Formula & Symmetry & Case & experimental value & Functional & Remark & Result \\
\hline
ZrSnTe4 & - & sheet & - & PBE & - & length of lattice vector a 3.990 Å; b-axis length 7.270 Å; thickness t measured between outermost atomic centres 3.577 Å \\
Fe2PdPt5 & Fmmm & - & - & EAM (force field) & - & cell volume per atom 13.9 Å³/atom \\
ordered Sn0.25Si0.75 & P-4m2 & - & - & r2SCAN & - & length of lattice vector a 4.033 Å; lattice parameter c 5.751 Å \\
ordered Hf0.5Zr2.5N4 & R-3m & - & - & PBEsol & - & density 6.649 g/cm³; avg. NN distance rNN 2.120 Å; length of lattice vector a 6.421 Å; lattice parameter c 15.67 Å; mean bond length at the Hf site for 4-fold coordination 2.183 Å; mean bond length at the Zr site for 4-fold coordination 2.156 Å \\
Al5GaAs2Sb4 & C2 & neutral Al vacancy (site 5 of 5), 36-atom cell, from the pure elements & - & PBE & doubtful: it includes the strain energy of another functional's geometry & energy of formation 2.27 eV \\
Hf2ZrC3 & P-3m1 & P substituting for C (next to 3 Hf and 3 Zr), 1 in 12 & - & PBE & - & D(E) averaged from about 0.4 eV below to about 0.4 eV above EF 0.165 states/eV per atom \\
Sb2Se2S & - & sheet & - & PBEsol+D3(BJ) & doubtful: it includes the strain energy of another functional's geometry & enthalpy of mixing from the two-dimensional end members Sb2S3 and Sb2Se3 of the same structure type -0.130 meV atom⁻¹ \\
CGa2O & R3m & - & - & SevenNet-l3i5 (machine-learned potential) & without LO-TO splitting & ω_max(Γ) 648 1/cm \\
P4Ta & C2/c & - & - & PBE & - & calculated band gap 0.00 eV \\
ordered In0.375Ga0.625Se & - & 2D sheet & - & r²SCAN+D4 & - & me* 0.20 mₑ \\
SnGe4SeTe4 & R3m & (11-20) surface, 4.2 Å film & - & PBEsol & - & E_surf 0.29 J/m2 \\
AgAlCu (100) & Imm2 & 4.5 Å slab & - & r2SCAN & - & work function Φ 4.31 eV \\
ordered MoS1.5Se0.5 & P3m1 & neutral vacancy on the Mo sublattice (V_Mo) (next to 6 S), 24-atom host supercell & - & PBE+D3(BJ) & - & mean radial shift ⟨Δr⟩ of the defect's first neighbours (negative if inward) -0.001 Å; maximum host-atom displacement 0.038 Å \\
CGeSi2 & P-4m2 & - & - & PBEsol & - & length of lattice vector a 3.424 Å; lattice parameter c 5.121 Å \\
ZrTi2TaVN5 & Imm2 & - & - & PBE & - & ΔHf -1.40 eV atom⁻¹ \\
face-centered cubic Co (001) & - & 3.5 Å slab & - & PBE & - & avg. NN distance rNN 2.373 Å; distance between the top and bottom atomic planes of the slab 1.593 Å; min. internuclear distance 2.373 Å \\
BaN2Si & Cmce & - & optical gap = 4.1 eV (roughly, at an unstated temperature) & HSE06@PBE & - & calculated direct band gap 4.322 eV \\
Al5InN6 & Cm & B at the Al position (B_Al) (site 4 of 5), on 1 of 10 sublattice sites & - & r2SCAN & doubtful: it includes the strain energy of another functional's geometry & substitutional energy 3.37 eV \\
ordered Ba0.5Sr0.5Al4 & C2/m & neutral vacancy on the Al sublattice (V_Al) (site 3 of 3), supercell size: 30 atoms, reference: pure elements & - & PBEsol+D3 & doubtful: it includes the strain energy of another functional's geometry & energy of formation 1.40 eV \\
L12 AuPd3 & - & - & - & PBEsol & - & calculated band gap 0.00 eV \\
ordered Zr0.5Ti0.5GeSi & C2 & - & - & MACE-MPA-0 (machine-learned potential) & without LO-TO splitting & ω_max(Γ) 314 1/cm \\
AsNNb2 & Pc & - & - & PET-MAD-S 1.6 (machine-learned potential) & - & bulk modulus B0 141 GPa \\
ordered Cd0.75Zn0.25Se0.25Te0.75 & R3m & Cu at the Cd position (Cu_Cd) (site 3 of 3), on 1 of 12 sublattice sites & - & PBE & doubtful: the moment doesn't fit the electron count, so bands are partly filled on this k-mesh & total magnetic moment per cell 0.554 μB; maximum local spin moment 0.102 μB \\
Na6S5O & P3 & Li substituting for Na (9-fold site), 1 in 18 & - & PBE & - & calculated maximum bandgap in the neighbourhood of the Fermi energy 0.939 eV; calculated energy gap between occupied and unoccupied states 0.939 eV \\
3R-MoS2 & R3m & sheet, 2 layers & MoS2 (P63/mmc): electron affinity = 4 eV & PBEsol & doubtful & electron affinity (EA) 4.29 eV \\
CoPtSi2Ti2 & P21/m & - & - & PBE & doubtful: it includes the strain energy of another functional's geometry & ΔHf -0.89 eV atom⁻¹ \\
ordered Cd0.5Zn0.5S0.5Se0.5 (11-20) & R3m & 8.0 Å slab & Cd0.5Zn0.5S0.5Se0.5 (wurtzite, P63mc): band gap = 2.45 eV (film, 300 K, optical transmission) & HSE06@PBE & - & calculated band gap 2.70 eV \\
ordered Hf0.5Ti0.5N (10-10) & P-3m1 & 10.5 Å slab & - & PBEsol & - & E_surf 1.91 J/m2 \\
Mg2SnGeO6 & R3 & In substituting for Mg (site 2 of 2), 1 in 8 & - & PBE+D3(BJ) & - & calculated maximum bandgap in the neighbourhood of the Fermi energy 2.700 eV; calculated energy gap between occupied and unoccupied states 0.000 eV \\
half-Heusler AuMgSn & - & - & volume = 21.95 Å³/atom (diffraction) & PBE & - & cell volume per atom 23.0 Å³/atom \\
PdPtSi & F-43m & - & - & PBE & - & D(E) averaged from about 0.2 eV below to about 0.2 eV above EF 0.479 states/eV per atom; ⟨vF⟩ 6.195 10⁵ m/s \\
M'-YTaO4 & P2/c & (010) surface, 16.3 Å film & - & PBE & doubtful: it includes the strain energy of another functional's geometry & E_surf 0.54 J/m2 \\